Simulation summary

## LiMgGa intermetallic (No. 63)
DFT (r2SCAN) results
volume: 17.4 Å³ per atom

## Li2CuBe (F-43m)
DFT (r2SCAN) results
volume: 11.6 Å³ per atom

## Zn<sub>2</sub>In(BO<sub>3</sub>)Cl<sub>2</sub> (No. 146)
DFT (r2SCAN) results
volume: 21.9 Å³ per atom

## Sm<sub>4</sub>PdO<sub>7</sub> (samarium palladium oxide) (No. 12)
DFT (r2SCAN) results
volume: 14.1 Å³ per atom

## scheelite-type BaMoO<sub>4</sub> (No. 88)
hybrid DFT (HSE06) results
volume: 16.9 Å³ per atom
expt.: volume = 16.67 Å³/atom (298 K, diffraction)

## Ca<sub>3</sub>Sc<sub>2</sub>Zr<sub>3</sub>O<sub>12</sub> (calcium scandium zirconium oxide) (No. 230)
DFT (r2SCAN) results
volume: 13.9 Å³ per atom

## tetragonal BiOI
r2SCAN+rVV10 results
volume: 24.5 Å³ per atom
expt.: volume = 24.34 Å³/atom (295 K, diffraction)

## HfTi<sub>2</sub>Se<sub>6</sub> (hafnium titanium selenide) (No. 148)
r2SCAN+D4 results
volume: 23.5 Å³ per atom

## chalcopyrite ZnGeAs<sub>2</sub>
DFT (r2SCAN) results
volume: 22.6 Å³ per atom
expt.: volume = 22.40 Å³/atom (diffraction)

## TlNbWO<sub>6</sub> (thallium niobium tungsten oxide) (No. 46)
DFT (r2SCAN) results
volume: 15.8 Å³ per atom

## Tc<sub>6</sub>RuRh intermetallic (No. 38)
DFT (r2SCAN) results
volume: 14.0 Å³ per atom

## FeTiO<sub>3</sub> (iron titanium oxide) (No. 2)
r2SCAN+U results
volume: 10.6 Å³ per atom
expt.: FeTiO3 (R-3): volume = 10.53 Å³/atom (diffraction)

## ScZrGe (P4/nmm)
DFT-PBEsol results
volume: 19.4 Å³ per atom

## HfTiCCl<sub>2</sub> (No. 11)
DFT-PBEsol results
volume: 17.2 Å³ per atom

## CsPbI<sub>3</sub> (cesium lead iodide) (No. 63)
r2SCAN+rVV10 results
volume: 44.9 Å³ per atom
expt.: CsPbI3 (Pnma): volume = 44.51 Å³/atom (295 K, diffraction)

## LuCrC2 (P63/mmc)
DFT (r2SCAN) results
volume: 11.2 Å³ per atom

## Nb<sub>3</sub>B<sub>3</sub>C (No. 63)
DFT (r2SCAN) results
volume: 10.5 Å³ per atom
expt.: volume = 10.47 Å³/atom (diffraction)

## LuBi<sub>2</sub>O<sub>4</sub>Br (No. 123)
r2SCAN+rVV10 results
volume: 16.8 Å³ per atom
expt.: volume = 16.82 Å³/atom (diffraction)

## Tc<sub>2</sub>OsC (technetium osmium carbide) (No. 194)
DFT (r2SCAN) results
volume: 11.9 Å³ per atom

## PbMoO<sub>4</sub> (lead molybdenum oxide) (No. 141)
DFT (r2SCAN) results
volume: 17.1 Å³ per atom
expt.: PbMoO4 (I41/a): volume = 14.88 Å³/atom (diffraction)

## TiSnF<sub>6</sub> (titanium tin fluoride) (No. 225)
DFT (r2SCAN) results
volume: 19.3 Å³ per atom

## BiNbO4 (Cmcm)
DFT (r2SCAN) results
volume: 13.4 Å³ per atom
expt.: BiNbO4 (P-1): volume = 13.55 Å³/atom (diffraction)

## CsRuAs (cesium ruthenium arsenide) (No. 129)
DFT (r2SCAN) results
volume: 27.6 Å³ per atom

## Ti2W3Ni (P4/mmm)
DFT (r2SCAN) results
volume: 15.1 Å³ per atom

## CsLiZrSe3 (Cmcm)
DFT (r2SCAN) results
volume: 27.7 Å³ per atom

## Cs2SeI4 (I4/mmm)
DFT (LDA) results
volume: 44.3 Å³ per atom

## SrVO<sub>2</sub>N (No. 99)
DFT (r2SCAN) results
volume: 12.5 Å³ per atom

## ZnSi<sub>2</sub>C<sub>4</sub> (No. 166)
DFT (r2SCAN) results
volume: 19.9 Å³ per atom

## Hf<sub>2</sub>MoB<sub>2</sub> (hafnium molybdenum boride) (No. 65)
DFT (r2SCAN) results
volume: 13.4 Å³ per atom

## KVO<sub>3</sub> (potassium vanadium oxide) (No. 57)
DFT (r2SCAN) results
volume: 15.7 Å³ per atom
expt.: volume = 15.87 Å³/atom (diffraction)

## SnRuSe (tin ruthenium selenide) (No. 31)
r2SCAN+rVV10 results
volume: 19.5 Å³ per atom

## NbS<sub>2</sub> (niobium sulfide) (No. 160)
DFT (r2SCAN) results
volume: 20.4 Å³ per atom